Calculations on half-Heusler BiCoZr (under uniaxial strain of +2% in the [110] direction) with DFT (PBEsol) yield a softest optical mode frequency at q = 0 (negative if unstable) of 172.9 1/cm, a lattice thermal conductivity (κ<sub>xx</sub> + κ<sub>yy</sub> + κ<sub>zz</sub>)/3 at room temperature of 16.26 W/m-K and a directionally averaged lattice thermal conductivity at room temperature without isotope scattering of 16.56 W/m-K. Experiment gives unstrained BiCoZr (F-43m) a thermal conductivity of 9 W/(m K) (polycrystal, 295 K, less the electrons' part).
Calculations on SnCu (P6/mmm, no. 191) with DFT (PBEsol) yield a softest optical mode frequency at q = 0 (negative if unstable) of 27.54 1/cm.
With DFT (PBEsol), we obtain for Sn<sub>2</sub>Zn<sub>4</sub>CdMg<sub>5</sub> (I4/mmm, no. 139) (+2.4% (001) biaxial strain, out-of-plane dimension fixed) a softest optical mode frequency at q = 0 (negative if unstable) of 24.18 1/cm.
Calculations on BiK<sub>2</sub>LiCl<sub>6</sub> (R3, no. 146) with DFT (PBEsol) yield a softest optical mode frequency at q = 0 (negative if unstable) of 33.18 1/cm, an orientationally averaged electronic relative permittivity ε<sub>r</sub>,∞ of 3.262, an isotropically averaged refractive index n(λ → ∞) of 1.806 and a birefringence (n<sub>e</sub> − n<sub>o</sub>) of -0.004.
Calculations on Bi<sub>2</sub>SnAu<sub>3</sub> (I4/mmm, no. 139) with HSE12s yield a softest optical mode frequency at q = 0 (negative if unstable) of 16.40 1/cm.
Calculations on GeHfO<sub>4</sub> (Cmmm, no. 65) with PET-OMAD-S+D3(BJ) (machine-learned potential) yield a softest optical mode frequency at q = 0 (negative if unstable) of 99.73 1/cm.
With r2SCAN meta-GGA, we obtain for L12 Fe<sub>3</sub>Ge a softest optical mode frequency at q = 0 (negative if unstable) of 195.4 1/cm.
With r2SCAN meta-GGA, we obtain for HgCdZnMgSe<sub>4</sub> (I-4, no. 82) a softest optical mode frequency at q = 0 (negative if unstable) of 39.58 1/cm.